Task: estimate the r2SCAN result for BaNiSe2 [#129].
Answer: cell volume per atom 25 Å³/atom

Task: estimate the PBEsol+U+V (U and V by linear response) result for Fe3O6V [#33] (element: Fe).
Answer: largest atomic magnetic moment from PBEsol+U+V 3.84 μ_B

Task: estimate the r2SCAN result for half-Heusler InLiSn.
Answer: cell volume per atom 25 Å³/atom
In experiments on InLiSn (F-43m), the volume is 24.80 Å³/atom (diffraction).

Q: What does r2SCAN give for CrNiSi [#74]?
A: The magnetization M is 0.0 μB/atom.

Task: estimate the r2SCAN result for AsMnPt5 [#123].
Answer: largest local moment 4.20 μ_B, Js 0.50 T, Fermi-level spin polarization magnitude 21 % and energy change from FM to the most stable non-FM ordering 21 meV per magnetic atom
As measured, it has a saturation moment per atom of 0.5059 μB (tetragonal MgPt5As-type, powder, 1.8 K, field-dependent magnetisation).

Q: What does PBE give for Cl6NbTi [#43]?
A: The magnetization M is 0.4 μB/atom.

Q: What does DD-RSH-CAM with spin-orbit coupling give for H4K2Pt [#139]?
A: The calculated minimum direct energy gap less the fundamental gap with the dielectric-dependent range-separated hybrid DD-RSH-CAM is 0.00 eV.

Q: What does PBE give for allabogdanite (Fe2P) [Pnma]?
A: The formation energy per atom is -0.5 eV per atom.
Experimentally, Fe2P (P-62m) has a formation enthalpy of -163 kJ/mol (298 K).

Q: What does r2SCAN give for CsNiO2 [#12]?
A: The calculated band-gap energy is 0.7 eV.

Q: What does r2SCAN give for Mn2RuPd4Pt5 [Cmmm]?
A: The cell volume per atom is 15 Å³/atom.

Q: What does HSE06 give for Bi3Cs2F20La3 [#42]?
A: The calculated direct gap Eg^dir is 6.54 eV, the calculated fundamental gap including spin–orbit effects is 5.39 eV, the theoretical density is 6.01 g/cm^3 and the energy relative to the most stable decomposition products is 2 meV per atom.

Q: What does HSEsol give for AgCl6CuRb2 [#139]?
A: The cell volume per atom is 25 Å³/atom.